First-principles data

PBEsol predicts that RuCo2Ni2Si10 (R3m) has a formation energy of -0.5 eV per atom. PBEsol gives an ultrathin sheet of WTe2 (in-plane uniaxial ε = +1.6%, ⊥ shortest lattice translation, other dimensions kept constant) an energy relative to the unstrained cell of 2.447 meV/atom and a uniaxial stress, positive in tension of 1.479 N/m. PBE+U predicts that LiYCrO4 (P2_1/c) has a formation energy of -2.8 eV per atom. PBE gives Fe6CoPt (Amm2) a density of states within about 0.2 eV of the Fermi level of 0.628 states/eV per atom, a spin polarisation near the Fermi level of -40.27 % and a largest spin moment on one atom of 2.700 μB. PBEsol gives La2FeAlO6 (R-3) (ε_biax = +0.8% in the (0001) plane) (remark: doubtful: the run may have ended in a false, metastable or unconverged electronic or spin state) a density of states within about 0.2 eV of the Fermi level of 0.530 states/eV per atom, a spin polarisation near the Fermi level of -99.99 % and a largest spin moment on one atom of 0.888 μB. r²SCAN predicts that MnFePd3Ni3 (Amm2) has a density of states within about 0.2 eV of the Fermi level of 0.518 states/eV per atom, a spin polarisation near the Fermi level of -50.70 % and a largest spin moment on one atom of 3.899 μB. SevenNet-0 (machine-learned potential) predicts that PtNiCo3 (P3m1) has a volume of 13 Å³ per atom. PET-MAD-S 1.6 (machine-learned potential) gives InYAl2N4 (P3m1) (remark: without LO-TO splitting) a highest zone-center phonon frequency of 836 cm⁻¹. LAK gives PtCoSi4 (R-3m) (at 16 GPa) a volume of 13 Å³ per atom. PBEsol gives chalcopyrite BeSnAs2 (I-42d) a computed band gap of 0.6 eV. PBE gives Na4Cl3Br (I4/mmm) a static dielectric constant of 7. PBE predicts that Sn5Si7 (Cm) (cell parameters taken from Ge5Si7) has a density of states within about 0.4 eV of the Fermi level of 0.073 states/eV per atom. rev-vdW-DF2 gives Pt3S2Se4 (C2/m) a volume of 20 Å³ per atom. PBE gives rock-salt InN a shear modulus (Hill average) of 95.22 GPa, a Young's modulus (Hill average) of 238.2 GPa, an energy relative to the wurtzite structure of 214.2 meV/atom, a Poisson's ratio (Hill average) of 0.251, a longitudinal speed of sound in a polycrystal of 5.909 km/s and a transverse speed of sound in a polycrystal of 3.408 km/s. rSCAN predicts that GeSnO4 (Cmmm) (remark: doubtful: it includes the strain energy of another functional's geometry) has a formation energy of -1.8 eV per atom. HSE06@PBE gives SnCl4 (P2/c) a computed band gap of 3.8 eV. r²SCAN gives ZrWS4 (P-6m2) (remark: doubtful) a density of states within about 0.2 eV of the Fermi level of 0.162 states/eV per atom. GFN1-xTB (tight binding) predicts that Ga4Al3As7 (R3m) (R3m-ordered, unlike-pair fraction 29%) has a volume of 23 Å³ per atom. r²SCAN predicts that MgFe2O4 (Fd-3m) (remark: not the ground state) has a largest spin moment on one atom of 4.147 μB. As measured, it has an ordered moment of 3.89 μB (spinel, for Fe, Fe3+ on tetrahedral A site, 14 mol% Mg on A sites, neutron diffraction). HSE06@PBE predicts that PbFCl-type BaFI has a computed band gap of 5.0 eV. SCAN predicts that Hf4PtZn (C2/m) has a density of states within about 0.2 eV of the Fermi level of 0.600 states/eV per atom. PBE gives GeSiCSn (P3m1) a volume of 19 Å³ per atom. LDA predicts that Si2CGe (I-42d) (+2% biaxial strain in the (001) plane) has an energy relative to the unstrained cell of 8.683 meV/atom and a mean in-plane stress, positive in tension of 4.686 GPa. MACE-MPA-0 (machine-learned potential) gives RuBC (P-6m2) (remark: doubtful: it relaxed to a cell whose proportions differ from the given one's by over 8%) a lowest optical phonon at the zone centre (negative if imaginary) of -193.1 cm⁻¹. PET-OMat-S (machine-learned potential) gives YScSb4 (Amm2) (ε_biax = -3.6% in the (100) plane) a volume of 26 Å³ per atom. PBEsol predicts that ZrOTe (I-4m2) has a volume of 22 Å³ per atom. rVV10 predicts that NbTi (Pm-3m) has a density of states within about 0.2 eV of the Fermi level of 2.110 states/eV per atom and a mean Fermi velocity of 3.645 10⁵ m/s. HSE06 predicts that rhombohedral BiAlO3 (R3c) has a computed band gap of 4.0 eV. PBE predicts that Hf3Ni7C2 (P6_3/mmc) has a largest spin moment on one atom of 0.000 μB. PBEsol gives Al3As2Sb (P3m1) (shear strain of +3% between the [11-20] and [1-100] directions) a hole mass (harmonic mean over directions) of 0.227 m_e, an energy relative to the unstrained cell of 2.672 meV/atom and a shear stress of 1.143 GPa. rev-vdW-DF2 gives monoclinic WP2 (-0.8% [010] uniaxial strain) a volume of 15 Å³ per atom. In the lab, unstrained WP2 (C2/m) shows a volume of 14.60 Å³/atom (diffraction). PBE+rVV10L predicts that an ultrathin sheet of ZrHf3S8 has an electron affinity of 5.2 eV.